First-principles data

Calculations on Ag substituting for Mg in MgGeP2 in I-42d (1 in 10) with DD-r²SCANH yield a calculated width of the largest electronic gap close to EF of 1.303 eV, a total spin moment ms of the cell of 1 μ_B and a maximum atom-resolved spin moment of 0.119 μ_B. Measurements on undoped MgGeP2 (sphalerite, F-43m) find a band gap of 2.0 eV.
With HSE, we obtain for Na at the Ti position in LiNbO3-type magnesium metatitanate (1 out of 8) a calculated width of the largest electronic gap close to EF of 2.431 eV, a calculated highest occupied to lowest unoccupied eigenvalue gap of 2.088 eV, a total spin moment ms of the cell of 3 μ_B and a maximum atom-resolved spin moment of 0.644 μ_B. Experimentally, undoped MgTiO3 (geikielite, R-3) has a band gap of 3.7 eV.
Calculations on Al substituting for Si in CuSiO3 in Pmma (8.33% Al) with rVV10 (remark: not the ground state; doubtful: the result may have an error that comes from the set-up or the analysis) yield a calculated width of the largest electronic gap close to EF of 0.269 eV. Experiment gives undoped CuSiO3 (dehydrated dioptase, R-3) a band gap of 3.52 eV (powder, 300 K, UV-VIS reflectance).
Calculations on Si at the Sb position in NaBeSb (sodium beryllium antimonide) in P6_3/mmc (1 out of 8) with HSEsol yield a calculated width of the largest electronic gap close to EF of 1.226 eV and a calculated highest occupied to lowest unoccupied eigenvalue gap of 0.000 eV.